DFT (r2SCAN) run on HfCoGe2 (Pbam) finished: volume per atom = 15.1 Å³/atom
r2SCAN+rVV10 run on AgInTe4Zn2 (I-42m) finished: volume per atom = 30.7 Å³/atom
r2SCAN+rVV10 run on P3Sr (C2/m) finished: volume per atom = 22.1 Å³/atom
DFT (r2SCAN) run on calcium scandate (Pnma) finished: volume per atom = 11.7 Å³/atom; vs experiment: volume 12.20 Å³/atom (diffraction)
DFT (r2SCAN) run on O3-NaScO2 (R-3m) finished: volume per atom = 11.6 Å³/atom; vs experiment: volume 11.77 Å³/atom (diffraction)
r2SCAN+rVV10 run on Mg3(BO3)(OH)2F (Pm) finished: volume per atom = 8.9 Å³/atom
DFT (r2SCAN) run on Ag2BeSe4Si (I-4) finished: volume per atom = 22.3 Å³/atom
DFT (r2SCAN) run on Ni3Rh (P63/mmc) finished: volume per atom = 11.5 Å³/atom